Computed values

compound & symmetry & system & theory & result & experimental value \\
\hline
ordered In$_{0.25}$Ga$_{0.25}$Al$_{0.5}$N & Pm, #6 & - & GGA-PBEsol & density 5.180 g/cm³; average nearest-neighbor distance ⟨d$_{NN}$⟩ 1.928 Å & - \\
layered LiNiO$_{2}$ & R$\bar{3}$m, #166 & ε$_{biax}$ = +1.6% in the (0001) plane & revPBE & calculated band gap E$_{g}$ 0.0 eV & unstrained LiNiO2 (R-3m): band gap = 0.4 eV (powder) \\